{"compound": "TaW", "space_group": "Cmmm", "method": "DFT (PBE)", "remark": "without LO-TO splitting", "highest zone-center phonon frequency [cm⁻¹]": 191}
{"compound": "defect chalcopyrite HgIn2Se4", "method": "PET-MAD-S 1.6 (machine-learned potential)", "remark": "without LO-TO splitting", "highest zone-center phonon frequency [cm⁻¹]": 213}
{"compound": "wurtzite GaSb", "system": "(0001) plane strained biaxially by -0.5%", "method": "DFT (r2SCAN)", "remark": "without LO-TO splitting", "highest zone-center phonon frequency [cm⁻¹]": 229, "experiment": "GaSb (F-43m): highest zone-centre phonon 226 cm⁻¹ (by Raman scattering, on a bulk sample)"}
{"compound": "TiW", "space_group": "Cmme", "method": "EAM (force field)", "remark": "without LO-TO splitting", "highest zone-center phonon frequency [cm⁻¹]": 282}
{"compound": "ordered ScRuGe0.5Si0.5", "space_group": "Pmn21", "method": "PET-OMAD-S (machine-learned potential)", "remark": "without LO-TO splitting", "highest zone-center phonon frequency [cm⁻¹]": 367}
{"compound": "MgSnN2", "space_group": "P3m1", "method": "DFT (PBEsol)", "remark": "without LO-TO splitting", "highest zone-center phonon frequency [cm⁻¹]": 662}
{"compound": "Ir2P", "space_group": "Fm-3m", "method": "DFT (PBE)", "remark": "without LO-TO splitting", "highest zone-center phonon frequency [cm⁻¹]": 316}
{"compound": "HfSiO4", "space_group": "Cmmm", "method": "DFT (PBE)", "remark": "without LO-TO splitting", "highest zone-center phonon frequency [cm⁻¹]": 832, "experiment": "HfSiO4 (I41/amd): highest zone-centre phonon 1022 cm⁻¹ (powder, Raman spectroscopy)"}
{"compound": "TaSi4C5", "space_group": "R3m", "method": "PET-OMAD-S (machine-learned potential)", "remark": "without LO-TO splitting", "highest zone-center phonon frequency [cm⁻¹]": 863}
{"compound": "wurtzite InN", "space_group": "P63mc", "method": "DFT (r2SCAN)", "remark": "without LO-TO splitting", "highest zone-center phonon frequency [cm⁻¹]": 571, "experiment": "InN (F-43m): highest zone-centre phonon 457 cm⁻¹ (film, Raman scattering)"}
{"compound": "TiV2NbO8", "space_group": "Cmmm", "method": "CHGNet 0.3.0 (machine-learned potential)", "remark": "without LO-TO splitting", "highest zone-center phonon frequency [cm⁻¹]": 672}
{"compound": "ScPtSb", "space_group": "F-43m", "system": "in the unit cell of YPtSb", "method": "DFT (r2SCAN)", "remark": "without LO-TO splitting", "highest zone-center phonon frequency [cm⁻¹]": 181}
{"compound": "SrSnO3", "space_group": "Imma", "method": "revPBE+D3", "remark": "without LO-TO splitting", "highest zone-center phonon frequency [cm⁻¹]": 690}
{"compound": "HfC", "space_group": "Fm-3m", "system": "in the unit cell of NbC", "method": "DFT-LDA", "remark": "doubtful; without LO-TO splitting", "highest zone-center phonon frequency [cm⁻¹]": 562}
{"compound": "InGaO3", "space_group": "R3c", "method": "DFT-LDA", "remark": "without LO-TO splitting", "highest zone-center phonon frequency [cm⁻¹]": 648}
{"compound": "Cd2ZnS2Se", "space_group": "Imm2", "method": "DFT (PBEsol)", "remark": "without LO-TO splitting", "highest zone-center phonon frequency [cm⁻¹]": 307}
{"compound": "Sr2SbCl", "space_group": "P3m1", "system": "in the unit cell of Ca2SbCl", "method": "DFT (PBEsol)", "remark": "without LO-TO splitting", "highest zone-center phonon frequency [cm⁻¹]": 242}
{"compound": "TiSiC2", "space_group": "P63mc", "system": "uniaxial strain ∥ [1-100]: -4.5%, transverse dimensions constant", "method": "DFT (PBE)", "remark": "without LO-TO splitting", "highest zone-center phonon frequency [cm⁻¹]": 818}
{"compound": "ordered Hf0.5Zr0.5O2", "space_group": "P-4m2", "system": "(001) plane strained biaxially by +1.5%", "method": "DFT (PBEsol)", "remark": "without LO-TO splitting", "highest zone-center phonon frequency [cm⁻¹]": 643}
{"compound": "alpha-cristobalite SiO2", "system": "uniaxial [001] strain of -1%", "method": "DFT (PBE)", "remark": "without LO-TO splitting", "highest zone-center phonon frequency [cm⁻¹]": 1169, "experiment": "unstrained SiO2 (P41212): highest zone-centre phonon 1196 cm⁻¹ (powder, infrared spectroscopy)"}
{"compound": "CdBr2", "system": "2D sheet", "method": "DFT (PBE)", "remark": "without LO-TO splitting", "highest zone-center phonon frequency [cm⁻¹]": 171}
{"compound": "Ti2NbAl5", "space_group": "Pmm2", "method": "PET-OMat-S (machine-learned potential)", "remark": "without LO-TO splitting", "highest zone-center phonon frequency [cm⁻¹]": 349}
{"compound": "ordered InP0.5As0.25Sb0.25", "space_group": "P-4m2", "system": "+1.5% (001) biaxial strain, out-of-plane dimension fixed", "method": "PBE+D3(BJ)", "remark": "without LO-TO splitting", "highest zone-center phonon frequency [cm⁻¹]": 293}
{"compound": "BAl2AsSb2", "space_group": "P3m1", "method": "DFT (PBE)", "remark": "without LO-TO splitting", "highest zone-center phonon frequency [cm⁻¹]": 574}
{"compound": "B1 LaTe", "method": "DFT (PBE)", "remark": "without LO-TO splitting", "highest zone-center phonon frequency [cm⁻¹]": 146}
{"compound": "SnSi3O8", "space_group": "C2/m", "method": "DFT (PBE)", "remark": "without LO-TO splitting", "highest zone-center phonon frequency [cm⁻¹]": 847}
{"compound": "K2PbIF6", "space_group": "Fm-3m", "method": "PET-MAD-S 1.6 (machine-learned potential)", "remark": "without LO-TO splitting", "highest zone-center phonon frequency [cm⁻¹]": 478}
{"compound": "cuprite (Cu2O)", "method": "PW91", "remark": "without LO-TO splitting", "highest zone-center phonon frequency [cm⁻¹]": 614, "experiment": "highest zone-centre phonon 605 cm⁻¹ (cuprite, single crystal, infrared reflectance with Kramers-Kronig transformation)"}
{"compound": "zincblende CdS", "method": "DFT (PBEsol)", "remark": "without LO-TO splitting", "highest zone-center phonon frequency [cm⁻¹]": 232, "experiment": "CdS (F-43m): highest zone-centre phonon 246 cm⁻¹ (film, 4.1 nm, 100 K, in situ resonant Raman)"}
{"compound": "delafossite CuInO2", "space_group": "R-3m", "system": "+2.25% biaxial strain in the (0001) plane, other dimensions held", "method": "DFT (r2SCAN)", "remark": "without LO-TO splitting", "highest zone-center phonon frequency [cm⁻¹]": 641, "experiment": "unstrained CuInO2 (3-layer polytype, R-3m): highest zone-centre phonon 678 cm⁻¹ (powder, Raman)"}
{"compound": "ordered Ga0.2Al0.8As", "space_group": "I-4", "method": "GFN1-xTB (tight binding)", "remark": "without LO-TO splitting", "highest zone-center phonon frequency [cm⁻¹]": 341}
{"compound": "ordered ScIn0.5Ga0.5S3", "space_group": "Cm", "method": "SevenNet-l3i5 (machine-learned potential)", "remark": "without LO-TO splitting", "highest zone-center phonon frequency [cm⁻¹]": 386}